DFT-r2SCAN run on Al1 Ni1 in Cmcm, orthorhombic finished: formation energy from the elements = -0.49 eV per atom [lab value: Al1 Ni1 (Pm-3m): formation enthalpy -120 kJ/mol (thermochemical measurement)]